PET-OMAD-S (machine-learned potential) run on Cu2Hg2Sc2TeS5 (space group P1) (remark: without LO-TO splitting) finished: top optical phonon = 357 cm-1
hybrid DFT (HSE06) run on Gd2Si2O7 (space group #12) finished: elastic Debye temperature = 459.4 K
LDA+SOC run on Mo3S2Se2Te2 (space group #156) finished: theoretical band gap = 0.0 eV
DFT (PBEsol) run on EuMgZnAl (space group #216), at 1.5 GPa finished: lattice constant a = 6.868 Å, density = 5.509 g/cm³, mean distance to the nearest neighbour = 2.974 Å, mean distance from the Eu site to its 8 nearest neighbours = 2.974 Å
SevenNet-l3i5 (machine-learned potential) run on Ba3La4O9 (space group #155) finished: bulk modulus = 86 GPa
PET-OMAD-S (machine-learned potential) run on Cu2TlAlS4 (space group #121) finished: bulk modulus = 74 GPa
DFT (PBEsol) run on YGaO3 (space group #54) (remark: without LO-TO splitting) finished: top optical phonon = 728 cm-1
DFT (r2SCAN) run on AlScN2 (space group #12) finished: mean distance from the Al site to its 6 nearest neighbours = 2.124 Å
DFT (r2SCAN) run on Sc2ZrInN (space group #123) finished: density of states within about 0.4 eV of the Fermi level = 0.524 states/eV per atom, highest zone-centre vibration of the computed cell = 507.9 cm⁻¹
DFT (r2SCAN) run on Ag6S2Se (space group #139) finished: volume = 20 Å³/atom
MACE-MPA-0 (machine-learned potential) run on ZrAu2Zn (space group P4/mmm) finished: volume = 18 Å³/atom
DFT (r2SCAN) run on PtBr2 (space group #14) finished: volume = 29 Å³/atom
DFT (PBEsol) run on ZnTiF6 (space group #12) (remark: doubtful) finished: lattice constant c = 5.384 Å
DFT (PBEsol) run on AlSc4Zr (space group #123) finished: phonon-limited resistivity at 300 K = 69 μΩ cm
DFT (PBEsol) run on B2 KH, +1.2% biaxial strain in the (001) plane finished: volume = 19 Å³/atom; vs observed: unstrained KH (Fm-3m): volume = 23.15 Å³/atom (diffraction)
DFT (r2SCAN) run on Ni3Co (space group Pm-3m), on the lattice of Ni3Sn finished: net moment = 1.1 μB/atom; vs observed: unstrained Ni3Co (alloy, Fm-3m): saturation moment per atom = 0.9625 μB (magnetic induction)